1. InTeBr in P21/c: r2SCAN+rVV10, averaged at 300 K average hole effective mass 0.79 m_e
2. YTiO3Cl in C2/m: r2SCAN ρ_calc 4.03 g/cm³, energy above the convex hull of competing phases 52 meV atom⁻¹, cohesive energy E_c 6.46 eV/atom
3. CuZnGe in F-43m: r2SCAN flat-surface absorptance averaged over the solar spectrum 29 %, plasmonic quality factor −ε_1/ε_2 at 633 nm 0.25, reflectance R at λ = 633 nm 51 %, visible light transmittance of a film 10 nm thick 30 %, polarization-dependent reflectance difference (633 nm) 0 points, E_p,mid/E_p,max of the three principal plasma energies 1
4. LaP3 in C2/m: r2SCAN calculated energy band gap 0.00 eV
5. Cd2OCl2 in Fddd: r2SCAN+rVV10 mean atomic volume 20.5 Å3/atom
6. PdTh2Te6 in C2/m: r2SCAN+rVV10 net magnetization 0.00 μB/atom
7. defect chalcopyrite zinc selenogallate in I-4, temperature: 300, bands: hse06, carriers: holes, doping: 19: derived from HSE06 and from r2SCAN's bands fitted to HSE06's (with spin-orbit coupling) calculated band gap including spin-orbit coupling 2.38 eV [observed: band gap 2.2 eV (defect chalcopyrite, 298 K, approximate)]
8. MgIn2SiP4 in I-42m: r2SCAN net magnetization 0.00 μB/atom
9. MoPtSi in Pnma: r2SCAN formation energy per atom -0.50 eV/atom
10. (013)-oriented ZrCuGe surface in Pnma: r2SCAN E_vac − E_F 4.10 eV
11. rutile zinc(II) fluoride: r2SCAN+rVV10 formation energy per atom -2.62 eV/atom [observed: formation enthalpy -736.4 kJ/mol, or -2.544 eV/atom (298 K)]
12. La2NiIr3 in R-3m: PBE formation energy per atom -0.63 eV/atom
13. ThZnGa in P-6m2: r2SCAN formation energy per atom -0.54 eV/atom
14. Cu2ZnGeTe4 in I-4: r2SCAN+rVV10 net magnetization 0.00 μB/atom
15. Cs2GeTeS2 in C2/m: r2SCAN+rVV10 mean atomic volume 36.7 Å3/atom
16. LiZr2N2Br2 in R-3m: rev-vdW-DF2 formation energy per atom -1.60 eV/atom
17. LuGaF6 in R-3: r2SCAN optical dielectric constant 2.11, lowest zone-center optical phonon frequency 100 1/cm, top of the phonon spectrum at Γ with the LO–TO correction applied 635 1/cm
18. Hg5O2 in P-1: rev-vdW-DF2 net magnetization 0.00 μB/atom
19. LiLaO2 in P4/nmm: r2SCAN+rVV10 ρ_calc 4.27 g/cm³, cohesive energy E_c 5.73 eV/atom
20. YRu2B2 in I4/mmm: r2SCAN mean atomic volume 14.7 Å3/atom
21. Na3InSiS4 in P21: r2SCAN calculated Kane parameter E_p for the transition across the lowest direct bandgap 0.54 eV
22. Zr3AuN in Pm-3m: the learned potential PET-MAD, at its own relaxed structure and not DFT's mean atomic volume of the MLFF-optimized structure 17.37 Å3/atom, MLIP formation energy (MLIP-relaxed structures) -1.081 eV/atom, ΔE_MLIP vs. competing phases (all phases MLIP-relaxed) 77 meV atom⁻¹
23. Hf2Ge in I4/mcm: PBEsol phonon-limited temperature coefficient of resistivity α (300 K) 0.36 % per K
24. Sr4Ca3Nb8O24 in Pm, wavelength: 633, thickness: 10: r2SCAN, from the optical spectrum free-carrier plasma energy 3.94 eV
25. LiBeP in P4/nmm: HSE06, of the electrons alone, at long wavelengths birefringence Δn 0.289, real part of the refractive index 2.730
26. BaMgGe in P4/nmm: HSE06 with spin-orbit coupling HSE06 band gap including spin–orbit coupling 0.00 eV, E_inv (HSE06, negative for inverted bands) -0.44 eV, HSE06 topological band gap 0.00 eV
27. tetradymite (Bi2Te2S): r2SCAN mean atomic volume 33.3 Å3/atom [observed: volume 32.29 Å³/atom (diffraction)]
28. CaPd2Sn in Fm-3m: r2SCAN mean atomic volume 19.0 Å3/atom
29. Zr6AuBi in Pm-3: anisotropic Eliashberg theory in PBEsol T_c (aniso. Eliashberg) 0.4 K
30. TlGaSn2Se6 in P1: an optimally tuned hybrid (PBE-based) tuned fraction of short-range exact exchange 29.7 %, spread of the Wannier function used for tuning 3.33 Å²
31. LiRh in P-6m2: r2SCAN formation energy per atom -0.17 eV/atom
32. Cu2ZnSiTe4 in Pmm2, temperature: 600, doping: 20: scattering in proportion to the density of states in r2SCAN with spin-orbit coupling thermopower at 600 K for electron doping of 10²⁰ cm⁻³ in the DOS scattering model -36 uV/K, Seebeck coefficient α at 600 K for 10²⁰ cm⁻³ hole doping with relaxation time τ ∝ 1/DOS -22 uV/K